Simulation summary

tetragonal Zr₂TiGeO₈ (No. 82) was studied in TASK, where its calculated largest gap near EF equals 4.204 eV and its calculated electronic gap between occupied and empty levels equals 4.204 eV. A neutral gallium-site vacancy in monoclinic ordered Ga₀.₂Al₀.₈N (No. 8) (50-atom supercell) was studied in mTASK, where its calculated largest gap near EF equals 2.819 eV and its calculated electronic gap between occupied and empty levels equals 1.165 eV. HgMnO3 (R-3) was studied in BLYP, where its calculated largest gap near EF equals 0.704 eV and its calculated electronic gap between occupied and empty levels equals 0.704 eV. A neutral In vacancy in YSc3In2N6 (P-3m1) (36-atom cell) was studied in HSE (remark: doubtful: the moment doesn't fit the electron count, so bands are partly filled on this k-mesh), where its calculated largest gap near EF equals 1.897 eV, its calculated electronic gap between occupied and empty levels equals 0.000 eV, its M_tot per cell equals 2.5 μB and its largest atomic spin magnetic moment equals 0.383 μB. Within revPBE0, a neutral sulfur-site vacancy (site 2 of 6) in trigonal MgHgZn₄S₆ (magnesium mercury zinc sulfide) (No. 156) (36-atom supercell) is found to have a calculated largest gap near EF of 2.687 eV and a calculated electronic gap between occupied and empty levels of 2.687 eV. Experiment gives undoped SnS1.2Se0.8 (alloy, P-3m1) a band gap of 1.71 eV (300 K, piezoreflectance). The neutral sulfur self-interstitial in trigonal ordered SnS₁.₂Se₀.₈ (No. 164) (45-atom supercell) was studied in r2SCAN+D3(BJ)+SOC, where its calculated largest gap near EF equals 0.476 eV and its calculated electronic gap between occupied and empty levels equals 0.476 eV. A neutral sodium antisite on the silver site in tetragonal Na₂AgPO₄ (No. 121) (32-atom supercell) was studied in HSE, where its calculated largest gap near EF equals 3.483 eV and its calculated electronic gap between occupied and empty levels equals 3.483 eV. A bismuth atom occupying a magnesium lattice site (6-fold site) in majindeite (Mg₂Mo₃O₈) (1 out of 4) was studied in optB88-vdW (remark: doubtful: this method may have relaxed the cell to another structure than the given one), where its calculated largest gap near EF equals 0.633 eV and its calculated electronic gap between occupied and empty levels equals 0.000 eV.